Calculated properties

Within DFT-LDA, a two-dimensional (2D) nanosheet of 4H-GaSe (4 ML) is found to have a valence band maximum below the vacuum level of 5.46 eV. When GaSe (P-6m2) is measured, the ionisation energy is 5.4 eV (ultraviolet photoemission in ultrahigh vacuum).

Within HSE06@PBE, the (110) surface of CaO (3.4 Å thick film) is found to have a valence band maximum below the vacuum level of 5.06 eV.

The (11-20) surface of BeCdSSe (R3m, No. 160) (7.7 Å thick film) was studied in PBE0@PBE, where its valence band maximum below the vacuum level equals 7.03 eV.

The (110) surface of Ba2AgSb (Fm-3m) (14.8 Å film) was studied in HSE06@PBE, where its valence band maximum below the vacuum level equals 3.08 eV.

The (10-10) surface of wurtzite CdTe (P63mc) (8.1 Å film) was studied in PW91, where its valence band maximum below the vacuum level equals 5.32 eV. In experiments on CdTe (F-43m), the ionisation energy is 5.72 eV.

The (11-20) surface of CaZrO3 (P3m1, No. 156) (3.5 Å thick film) was studied in HSE06@PBE, where its valence band maximum below the vacuum level equals 6.68 eV.

The (10-10) surface of cinnabar-type HgTe (13.7 Å thick film) was studied in HSE06@PBE, where its valence band maximum below the vacuum level equals 5.18 eV. In experiments on HgTe (F-43m), the ionisation energy is 5.5 eV (photoelectric threshold).

Within GGA-PBEsol, the (101) surface of SrBaH4 (P4/mmm, No. 123) (3.5 Å thick film) is found to have a valence band maximum below the vacuum level of 4.39 eV.